## WAl2SiON4 (#186)
HSE06 results
calculated least direct gap: 1.87 eV

## Mo2Cs3N5 (#167)
HSE06 results
calculated least direct gap: 2.15 eV
density: 4.68 g/cm³

## AlRbTe2 (#140)
r2SCAN+rVV10 results
calculated least direct gap: 2.34 eV

## NbHfGaO6 (#102)
HSE06 results
calculated least direct gap: 3.83 eV
density: 7.09 g/cm³
energy above competing phases: 62 meV/atom

## Au3La3Sb4 (#220)
HSE06 results
calculated least direct gap: 1.02 eV
measured: smallest direct gap 0.7 eV (polycrystal, optical reflectivity)

## ScSnS3 (P3112)
r²SCAN results
calculated least direct gap: 0.74 eV

## Sn4Ag3Cu3Si6P12 (#5)
HSE06 results
calculated least direct gap: 0.54 eV
density: 4.71 g/cm³

## CH2 (P21/m)
HSE06+D3 results
calculated least direct gap: 7.78 eV
density: 1.07 g/cm³

## KNiH3 (Pm-3m)
r²SCAN results
calculated least direct gap: 1.66 eV

## Y3O4F (#15)
HSE06 results
calculated least direct gap: 4.09 eV

## AlGeO3 (#147)
HSE06 results
calculated least direct gap: 4.61 eV
density: 4.28 g/cm³
energy above competing phases: 83 meV/atom

## SrPt4As6 (R-3)
HSE06 results
calculated least direct gap: 1.24 eV
density: 10.14 g/cm³
energy above competing phases: 13 meV/atom